Simulation summary

Experimentally, CuCl (sphalerite, F-43m) has a band gap of 3.4 eV (4.2 K, direct). At the r2SCAN0 level, wurtzite CuCl [P63mc] shows a theoretical lowest direct bandgap of 3.327 eV.

Experimentally, Ga2AlN3 (alloy, P63mc) has a band gap of 4.09 eV (film, photoluminescence peak). At the HSE06 level, Ga2AlN3 [Immm] shows a theoretical lowest direct bandgap of 2.781 eV.

According to PBE+D3, ordered Cd0.5Zn0.5S [P3m1] (lattice fixed to that of CdZnSe2) has a theoretical lowest direct bandgap of 0.975 eV.

At the HSE06@PBE level, tetragonal LaOCl [P4/nmm] shows a theoretical lowest direct bandgap of 6.389 eV.